First-principles data

ordered Ge0.2Si0.8 [I-4m2], at p = 1.5 GPa | HSE06 | lattice constant a 3.860 Å | lattice constant c 27.23 Å | density 3.028 g/cm³ | mean distance to the nearest neighbour 2.355 Å | shortest distance from Si to its first shell of neighbours 2.348 Å | longest distance from Si to its first shell of neighbours 2.381 Å
Ca2Pd3Si [R-3m], +2% biaxial strain in the (11-20) plane, other dimensions held | PBEsol | density of states within about 0.2 eV of the Fermi level 0.329 states/eV per atom | energy relative to the unstrained cell 10.93 meV/atom | mean in-plane stress, positive in tension 4.668 GPa
γ-phosphorus(V) nitride, uniaxial strain ε = -3% along [100] | r2SCAN | lattice constant a 2.533 Å | lattice constant b 12.91 Å | lattice constant c 4.438 Å | density 3.729 g/cm³ | mean distance to the nearest neighbour 1.658 Å | shortest distance from N to its first shell of neighbours 1.555 Å [lab value: P3N5 (Imm2): a = 2.613, b = 12.872, c = 4.4 Å (diffraction, on the paper's own axes); unstrained P3N5 (γ, Imm2): density 3.65 g/cm³]
LiZnPtSn [F-43m] | LDA (remark: without LO-TO splitting) | highest zone-center phonon frequency 335 cm⁻¹
MnPt (platinum manganese) [Pmma] | r2SCAN | volume 14.8 Å³ per atom [lab value: MnPt (P4/mmm): volume 14.66 Å³/atom (diffraction)]
S1 Te1 Ti1 [P-6m2], using the MoSTe cell parameters | HSE06+D3(BJ) | calculated band gap 0.00 eV
zinc-blende mercury(II) telluride, under uniaxial strain of +2% in the [111] direction, other dimensions fixed | rev-vdW-DF2 | calculated band gap 0.00 eV [lab value: unstrained HgTe (F-43m): band gap 0 eV (a semimetal, at an unstated temperature)]
Al3 Ni1 Ru2 [P-3m1], at p = 5 GPa | PET-OMat-S (machine-learned potential) (remark: without LO-TO splitting) | highest zone-center phonon frequency 363 cm⁻¹
Ir1 Ta7 [I4/mmm] | SevenNet-0 (machine-learned potential) | formation energy -0.19 eV per atom
Cu2HgCl3I [P1] | r2SCAN | formation energy -0.59 eV per atom
Cs2AgAuTe2 [P-6m2] | LAK | formation energy -0.83 eV per atom
ordered Nb0.25Ta0.75 [P42/mmc], using the NbW3 cell parameters | HSE06 | density of states within about 0.2 eV of the Fermi level 0.626 states/eV per atom
Al1 C1 Sc2 Ti1 [P4/mmm] | LDA | calculated band gap 0.00 eV
Cd1 Ga1 Sn2 [P4/mmm] | r2SCAN (remark: doubtful) | density of states within about 0.2 eV of the Fermi level 0.448 states/eV per atom | mean Fermi velocity 11.15 10⁵ m/s
Ag2 Ca1 In1 [Fm-3m], at p = 3 GPa | PET-MAD-S 1.6 (machine-learned potential) | lowest optical phonon at the zone centre (negative if imaginary) 84.25 cm⁻¹
Au1 Ba2 [I4/mmm] | HSE06 | formation energy -0.48 eV per atom
Co2 Ni1 Ti1 [Cmmm] | MACE-MPA-0 (machine-learned potential) | volume 11.8 Å³ per atom
Sr2Mg2SiGe [P4mm] | TM | density of states within about 0.2 eV of the Fermi level 0.094 states/eV per atom
Li1 N1 Se1 Th1 [R-3m], shear strain of +6.75% between the [11-20] and [1-100] directions | r2SCAN | calculated band gap 2.07 eV
Ge2 Ir1 Pd1 Sr1 [I-4m2] | r²SCAN-L | volume 19.8 Å³ per atom
Ba2 Ca6 La3 Sr1 [I4mm], (110) plane strained biaxially by +1.5% | r2SCAN | volume 46.7 Å³ per atom
Al1 Au1 [P-6m2], m/n superlattice, m = 3, n = 3 | SCAN+rVV10 | volume 16.7 Å³ per atom
Pd1 V4 [I4/mmm] | PBEsol | lowest optical phonon at the zone centre (negative if imaginary) 96.16 cm⁻¹
Au1 H2 I4 Rb1 [I222] | LDA | formation energy -0.64 eV per atom